Computed values

BaAl2TeI6 (space group P1) was studied in r²SCAN+rVV10, where its energy of formation equals -1.10 eV/atom. Li8SrPt (space group R-3) was studied in r²SCAN, where its energy of formation equals -0.11 eV/atom. Cs2SnGeBr6 (space group P2_1/m) was studied in r²SCAN, where its energy of formation equals -1.29 eV/atom. LiCaIrH6 (space group R3m) was studied in r²SCAN, where its energy of formation equals -0.51 eV/atom. GaZrS3 (space group P-3m1) was studied in r²SCAN+rVV10, where its energy of formation equals -1.38 eV/atom. Within r²SCAN, Hf3BN (space group R-3m) is found to have an energy of formation of -1.11 eV/atom. Within r²SCAN+rVV10, Zr2NCl2 (space group P-3m1) is found to have an energy of formation of -2.04 eV/atom. 3R-niobium disulphide was studied in r²SCAN+rVV10, where its energy of formation equals -1.22 eV/atom. When NbS2 (phase not stated) is measured, the formation enthalpy is -356 kJ/mol, or -1.23 eV/atom (298.15 K). Ti2CN (space group P4/mmm) was studied in r²SCAN, where its energy of formation equals -1.50 eV/atom. Within r²SCAN+rVV10, Th2O2Te3 (space group P4mm) is found to have an energy of formation of -2.26 eV/atom. Within r²SCAN, KNaPdTe2 (space group Cmc21) (no spin) is found to have an energy of formation of -0.83 eV/atom. Within r²SCAN, DyTaN2 (space group P6_3/mmc) is found to have an energy of formation of -1.66 eV/atom. PbBi2O5 (space group C2/c) was studied in PBE, where its energy of formation equals -1.01 eV/atom. ThReB (space group P-6m2) was studied in r²SCAN+rVV10, where its energy of formation equals -0.14 eV/atom. Within optB86b-vdW, TeI (tellurium monoiodide) (space group Cm) is found to have an energy of formation of -0.07 eV/atom. As measured, TeI (α, P-1) has a formation enthalpy of -7.91 kJ/mol, or -0.041 eV/atom (298.15 K, e.m.f.). Within r²SCAN+rVV10, elpasolite Cs2NaScF6 is found to have an energy of formation of -3.64 eV/atom. Ga2SnSiS6 (space group P1) was studied in r²SCAN+rVV10, where its energy of formation equals -0.72 eV/atom. Cs2Pd2WS4 (space group C222) was studied in r²SCAN+rVV10, where its energy of formation equals -0.93 eV/atom. Ti3As (space group Pm-3n) was studied in r²SCAN, where its energy of formation equals -0.55 eV/atom. PbGe2S3 (space group Cmc2_1) was studied in vdW-DF3-opt2, where its energy of formation equals -0.40 eV/atom. Within r²SCAN, Sc3Mg2In (space group P-3m1) is found to have an energy of formation of -0.25 eV/atom. KMo3S6 (space group P-62m) was studied in r²SCAN+rVV10, where its energy of formation equals -1.00 eV/atom. SrCaHg6 (space group P-6m2) was studied in r²SCAN, where its energy of formation equals -0.44 eV/atom. Within r²SCAN+rVV10, HfGeSe (space group P4/nmm) is found to have an energy of formation of -1.09 eV/atom. Within r²SCAN, AgPb2HgO6 (space group Cmmm) is found to have an energy of formation of -0.67 eV/atom. Na2PbSe2 (space group P-3m1) was studied in r²SCAN+rVV10, where its energy of formation equals -0.98 eV/atom. CaAuIn2 (space group Cmcm) was studied in r²SCAN, where its energy of formation equals -0.64 eV/atom. Nb2MoB2 (space group P4/mbm) was studied in r²SCAN, where its energy of formation equals -0.72 eV/atom. Within r²SCAN, LaTe2 (lanthanum ditelluride) (space group P4/nmm) is found to have an energy of formation of -1.62 eV/atom. TaVH3 (space group P4/nmm) was studied in r²SCAN, where its energy of formation equals -0.21 eV/atom. CaF2-type platinum dialuminide was studied in r²SCAN+rVV10, where its energy of formation equals -0.94 eV/atom. In the lab, PtAl2 (Fm-3m) shows a formation enthalpy of -252 kJ/mol, or -0.8706 eV/atom (quoted from the de Boer and Pretorius compilations). Within r²SCAN+rVV10, PbY2Te4 (space group P2/m) is found to have an energy of formation of -1.31 eV/atom.